Simulation summary

* FeW4(N3)23NF [#1]: r2SCAN+rVV10 calculated bandgap energy 1.15 eV
* Ge11Si6 [#82]: hybrid DFT (HSE06) calculated bandgap energy 1.03 eV
* MgZn4S5 [#31]: hybrid DFT (HSE06) calculated bandgap energy 3.35 eV
* FeCoBe2 [#139]: hybrid DFT (HSE06) calculated bandgap energy 0.00 eV
* Pb2Ge(SeO3)4 [P21/c]: G0W0 with spin-orbit coupling calculated bandgap energy 5.25 eV; vs expt.: Pb2Ge(SeO3)4 (monoclinic): band gap = 4.1 eV
* CuHgBe5AlTe8 [P-42m]: hybrid DFT (HSE06) calculated bandgap energy 2.03 eV
* Be2TaN3 [#36]: DD-RSH-CAM with spin-orbit coupling calculated bandgap energy 3.62 eV
* Ba7CaO8 [#225]: hybrid DFT (HSE06) calculated bandgap energy 3.31 eV
* WB2S4 [P3m1]: hybrid DFT (HSE06) calculated bandgap energy 2.13 eV
* W35C37 [#38]: DFT (r2SCAN) calculated bandgap energy 0.00 eV
* CsTl3F4 [#6]: DD-RSH-CAM with spin-orbit coupling calculated bandgap energy 4.16 eV
* Ca9Y2O12 [#12]: hybrid DFT (HSE06) calculated bandgap energy 5.27 eV
* ScInS3 [#62]: hybrid DFT (HSE06) calculated bandgap energy 3.20 eV
* wurtzite-derived Zn2PN3: r2SCANh calculated bandgap energy 3.99 eV; vs expt.: band gap = 3.8 eV (powder, 295 K, diffuse reflectance)
* CuInZrS3 [Cmcm]: r2SCANh calculated bandgap energy 1.24 eV
* ZnInAsTe [#31], start: HSE06: G₀W₀@HSE06 with spin-orbit coupling calculated bandgap energy 1.31 eV
* Ba3GaN3 [#14]: hybrid DFT (HSE06) calculated bandgap energy 2.38 eV
* MgCoMnGeO6 [#146]: hybrid DFT (HSE06) calculated bandgap energy 3.36 eV
* cubic LaAlO3: r2SCAN+rVV10 calculated bandgap energy 3.99 eV; vs expt.: LaAlO3 (R-3c): band gap = 5.6 eV (single crystal, optical measurement)
* HgBeF4 [P21/c]: hybrid DFT (HSE06) calculated bandgap energy 4.68 eV
* Na3Mg2TaO6 [C2/m]: DD-r2SCANH with spin-orbit coupling calculated bandgap energy 7.70 eV
* NaGdCl4 [#2]: hybrid DFT (HSE06) calculated bandgap energy 5.68 eV
* CsRbC2O4 [#62]: hybrid DFT (HSE06) calculated bandgap energy 4.78 eV
* KSc2Zr2C3Cl2 [#166]: r2SCAN+rVV10 calculated bandgap energy 0.00 eV